Calculated properties

Calculations on 1T'-MoTe<sub>2</sub> with PBE+D3(BJ) yield a V/N of 24.2 Å³/atom. Experimentally, MoTe2 (P63/mmc) has a volume of 24.96 Å³/atom (diffraction).
Calculations on H<sub>4</sub>PF [P6<sub>3</sub>mc] with PBE+D3(BJ) yield a V/N of 22.7 Å³/atom.
With SevenNet-l3i5 (machine-learned potential), we obtain for SnGeTe2 [Cm] a V/N of 30.8 Å³/atom.
With PET-MAD-S 1.6 (machine-learned potential), we obtain for Zn2SiGeN4 [Pc] a V/N of 10.8 Å³/atom.